With PBE, we obtain for Al2LaPb2 (10-11) (P-3m1) (t_film = 7.3 Å) a density of states within about 0.2 eV of the Fermi level of 0.538 states/eV per atom.
Calculations on nitrogen replacing silicon (NSi) (site 3 of 3) in orthorhombic barium silicide (1/16 substitution) with PBE yield a substitution energy of 0.8 eV.
With PBE, we obtain for a neutral vacancy on the nitrogen sublattice (VN) (next to 1 Al and 3 Ga) in Al3GaN3P (P3m1) (32-atom supercell) a density of states within about 0.4 eV of the Fermi level of 0.117 states/eV per atom.
Calculations on the (11-20) surface of Cu2GaAlO4 (P-3m1) (4.4 Å film) with r2SCAN+D3(BJ)-ATM yield an ionization energy of 4.6 eV.
With r2SCAN+D3(BJ), we obtain for a nanosheet of 3R-niobium(IV) sulfide (number of layers: 3) a theoretical band gap of 0.0 eV. In the lab, bulk NbS2 (phase not stated) shows a band gap of 0 eV (a metal, no gap).
With HSE06, we obtain for KZnAs (P63/mmc) a theoretical widest gap near the Fermi level of 1.300 eV and a theoretical gap between filled and empty levels of 1.300 eV.
With PBE, we obtain for InGa3PSb3 (Cm) a density of states within about 0.4 eV of the Fermi level of 0.068 states/eV per atom.
Calculations on Ca2CdC3N6 (C2/m) with PBEsol yield a mean electron mass of 0.95 m_e.
With PBEsol+D3, we obtain for ordered K0.5Li0.5BiO3 (R32) a highest zone-centre vibration of the computed cell of 627.6 cm⁻¹.
With LDA, we obtain for β-trisilicon tetranitride an energy of formation of -1.5 eV/atom. In the lab, it shows a formation enthalpy of -828 kJ/mol (powder, 298.15 K, fluorine combustion calorimetry).
Calculations on a neutral vacancy on the zirconium sublattice (VZr) in barium zirconium oxide (BaZrO3) (Cmmm) ((110)-oriented, in-plane biaxial strain of +0.8%, supercell size 30 atoms) with PBE yield a mean outward shift of the defect site's first shell of neighbours of 0.149 Å and a largest shift of a host atom of 0.280 Å.
Calculations on silicon diphosphate (SiP2O7) (P2_1/c) with PBE yield a volume of 10 Å³/atom. Experiment gives SiP2O7 (P63) a volume of 11.48 Å³/atom (diffraction).
With PBE, we obtain for a (001) slab of indium monochloride (InCl) (Cmcm) (t_film = 13.4 Å) an electron affinity of 3.3 eV.
Calculations on Ni2RuSi6 (P-3m1) with PBEsol yield a volume of 14 Å³/atom.
With PBE, we obtain for ordered IrGe0.5Si0.5 (100) (P2_1) (t_film = 14.5 Å) a density of states within about 0.2 eV of the Fermi level of 0.324 states/eV per atom.
With PBE+D3(BJ), we obtain for ordered Cd0.4Zn0.6S (11-20) (R3m) (t_film = 3.9 Å) a theoretical smallest direct gap of 2.612 eV.
Calculations on a neutral O interstitial in ZrTiSi4 (P2/c) (36-atom cell, from the pure elements) with SevenNet-l3i5 (machine-learned potential) yield a defect formation energy of -0.7 eV.
With HSE06, we obtain for ordered Mg0.5Cd0.5Se (11-20) (R3m) (t_film = 4.3 Å) a theoretical band gap of 3.4 eV.
With PBEsol, we obtain for nitrogen replacing carbon (NC) (site 4 of 4) in C4NbSi3 (P3m1) (25% N substitution) a density of states within about 0.4 eV of the Fermi level of 0.218 states/eV per atom.
With PBE+D3, we obtain for a neutral vacancy on the gallium sublattice (VGa) (site 2 of 2) in defect chalcopyrite cadmium gallium sulfide (relative to the pure elements, supercell of 35 atoms) (remark: doubtful: it includes the strain energy of another functional's geometry) a defect formation energy of 5.6 eV.
Calculations on S4SnZr (110) (Imma) (t_film = 10.2 Å) with HSE06@PBE yield a theoretical smallest direct gap of 2.047 eV.
Calculations on ordered Mg0.2Cd0.2Zn0.6S (11-20) (R3m) (t_film = 3.8 Å) with LDA yield an ionization energy of 6.3 eV.
Calculations on ordered Ga2.5Al0.5N2P (Cm) with PBE+D3(BJ) (remark: doubtful: it includes the strain energy of another functional's geometry) yield an energy of formation of -0.5 eV/atom.
With PBE+D3(BJ), we obtain for a nanosheet of ordered In0.375Ga0.625Se (Cm) (number of layers: 2) (remark: doubtful) an electron affinity of 4.2 eV.